Q: What does GGA-PBE give for AlB2-type ScB2 (P6/mmm, No. 191)?
A: The elastic modulus C33 is 373 GPa, the elastic modulus C44 is 183 GPa and the elastic modulus C66 is 224 GPa.

Measurements on Ti (P63/mmc) find a = 2.95 Å (α, 298 K).
Task: estimate the r2SCAN+D4 result for hcp Ti.
Answer: unit-cell edge length a 2.931 Å and lattice constant c 4.630 Å

In experiments on Rh2FeSn (I4/mmm), the saturation moment per atom is 0.76 μB (tetragonally distorted Heusler, from low-field study).
Q: What does GGA-PBE give for Rh2FeSn (I4/mmm, No. 139)?
A: The magnetic moment is 0.98 μB/atom.

In the lab, Cd (P63/mmc) shows a = 2.97, c = 5.61 Å (hexagonal).
Task: estimate the BLYP result for hcp Cd.
Answer: unit-cell edge length a 3.059 Å and lattice constant c 6.729 Å

As measured, YN (Fm-3m) has a smallest direct gap of 1.45 eV (powder, optical absorption edge).
Q: What does G0W0 from r2SCAN, plus r2SCAN's shift by spin-orbit coupling give for rock-salt YN (Fm-3m) (on the r2SCAN structure)?
A: The calculated minimum direct band gap is 1.52 eV.

In the lab, Fe3Si (Fm-3m) shows a C44 of 135 GPa (single crystal, 293 K, ultrasonic).
Q: What does rev-vdW-DF2 give for D03 Fe3Si?
A: The elastic modulus C33 is 304 GPa, the elastic modulus C44 is 149 GPa and the elastic modulus C66 is 149 GPa.

In experiments on Mn2O3 (Pbca), the formation enthalpy is -958 kJ/mol (orthorhombic).
Q: What does RPBE give for α-Mn2O3 (Pbca, No. 61)?
A: The enthalpy of formation is -1.55 eV per atom.

In the lab, SrS (Fm-3m) shows a zone-centre LO phonon of 282 cm⁻¹.
Q: What does RPBE give for rock salt SrS (Fm-3m, No. 225)?
A: The highest zone-centre mode frequency (LO/TO splitting included) is 270 cm-1 and the zone-centre longitudinal optic mode frequency is 270 cm-1.

When TiAu2 (I4/mmm) is measured, a = 3.43 Å.
Task: estimate the vdW-DF-cx result for TiAu2 (I4/mmm, No. 139).
Answer: unit-cell edge length a 3.417 Å and lattice constant c 8.491 Å

When BiMnO3 (C2/c) is measured, the highest zone-centre phonon is 637 cm⁻¹ (at 300 K, by Raman spectroscopy, on a single crystal).
Task: estimate the PBE+U result for BiMnO3 (C2/c) (remark: without LO-TO splitting).
Answer: highest Γ-point phonon frequency 555 cm-1

Experimentally, FePt (P4/mmm) has a volume of 13.80 Å³/atom (diffraction).
Task: estimate the BEEF-vdW result for L10 FePt (P4/mmm, No. 123).
Answer: atomic volume 14.3 Å3/atom

Q: What does GGA-PBE give for ScOs2 (P63/mmc)?
A: The enthalpy of formation is -0.38 eV per atom.

Measurements on Ca3Al2Si3O12 (Ia-3d) find a = 11.851 Å (grossular, synthetic end member).
Q: What does MS2 give for Ca3Al2Si3O12 (Ia-3d, No. 230)?
A: The unit-cell edge length a is 11.836 Å.

In the lab, LaFe4Sb12 (Im-3) shows a = 9.139 Å (filled skutterudite).
Q: What does optB88-vdW give for LaFe4Sb12 (Im-3, No. 204)?
A: The unit-cell edge length a is 9.207 Å.

In the lab, NbAl3 (I4/mmm) shows a = 3.842, c = 8.604 Å (D0_22, polycrystal, about 0.6 at.% Ni dissolved, X-ray diffraction).
Task: estimate the r2SCAN meta-GGA result for D022 NbAl3.
Answer: unit-cell edge length a 3.832 Å and lattice constant c 8.572 Å

Experiment gives LaPt (Cmcm) a = 3.974, b = 11.037, c = 4.558 Å (on the paper's own axes).
Q: What does PBE+D3 give for LaPt (Cmcm, No. 63)?
A: The unit-cell edge length a is 3.937 Å, the lattice parameter b is 11.014 Å and the lattice constant c is 4.530 Å.

Task: estimate the AM05 result for Na2CdGe2Se6 (Cc, No. 9).
Answer: unit-cell edge length a 7.754 Å, lattice parameter b 13.310 Å, lattice constant c 12.225 Å and lattice parameter β 99.52 degrees

Task: estimate the vdW-DF2 result for Tl2SnS3 (C2/m, No. 12).
Answer: enthalpy of formation -0.50 eV per atom

In experiments on MgS (Fm-3m), the volume is 17.61 Å³/atom (diffraction).
Task: estimate the vdW-DF-cx result for zinc blende MgS.
Answer: atomic volume 22.8 Å3/atom

Q: What does r2SCAN+D3 give for SmScO3 (Pnma)?
A: The enthalpy of formation is -3.88 eV per atom.

Experimentally, Mg2SiO4 (Pnma) has a volume of 10.37 Å³/atom (diffraction).
Task: estimate the r2SCAN meta-GGA result for forsterite (Mg2SiO4).
Answer: atomic volume 10.3 Å3/atom

Q: What does HSE06 hybrid DFT give for YbCd6 (I23, No. 197)?
A: The enthalpy of formation is -0.20 eV per atom.

Task: estimate the BLYP result for D019 Mg3Cd.
Answer: atomic volume 22.7 Å3/atom

Q: What does revTPSS give for MoSi2-type OsAl2?
A: The atomic volume is 13.8 Å3/atom.

Experiment gives TlHgCl3 (Pnma) a band gap of 2.74 eV (single crystal, 292 K, optical absorption edge).
Q: What does HISS give for TlHgCl3 (Pnma, No. 62) (based on the r²SCAN-rVV10 crystal structure)?
A: The calculated minimum direct band gap is 3.88 eV.

In the lab, Ti2InC (P63/mmc) shows a bulk modulus of 148 GPa (211 MAX phase, hexagonal, powder, 300 K, high-pressure synchrotron XRD in DAC).
Q: What does revPBE+D3 give for Ti2InC (P63/mmc)?
A: The bulk modulus is 146 GPa.

When Cs2AgBiCl6 (Fm-3m) is measured, the C44 is 8.6 GPa (give or take 1, at 293 K, by Brillouin light scattering, on a single crystal).
Q: What does GGA-PBEsol give for Cs2AgBiCl6 double perovskite (Fm-3m)?
A: The elastic modulus C33 is 48.5 GPa, the elastic modulus C44 is 8.1 GPa and the elastic modulus C66 is 8.1 GPa.

Task: estimate the PBE+D3 result for ErCl3 (C2/m, No. 12).
Answer: unit-cell edge length a 6.776 Å, lattice parameter b 11.691 Å, lattice constant c 6.378 Å and lattice parameter β 110.62 degrees

Q: What does optB86b-vdW give for MnB4 (P2_1/c, No. 14)?
A: The spin magnetic moment of Mn is 0.00 Bohr magnetons.

As measured, NbO2 (I41/a) has a volume of 11.68 Å³/atom (diffraction).
Q: What does r2SCAN+rVV10 give for α-NbO2 (I4_1/a, No. 88)?
A: The atomic volume is 11.7 Å3/atom.

In experiments on CsSc(SeO3)2 (Pnma), a = 17.48, b = 5.604, c = 6.992 Å (298 K, diffraction, on the paper's own axes).
Task: estimate the B3LYP result for CsSc(SeO3)2 (Pnma) (remark: it relaxed far from the starting structure).
Answer: unit-cell edge length a 18.115 Å, lattice parameter b 5.673 Å and lattice constant c 7.279 Å

Measurements on LuFeO3 (Pnma) find a saturation moment per atom of 0.0108 μB (orthoferrite, in a saturating field, weak ferromagnetic moment of canted antiferromagnet).
Task: estimate the BLYP result for LuFeO3 orthoferrite (remark: in its own antiferromagnetic order).
Answer: magnetic moment 0.00 μB/atom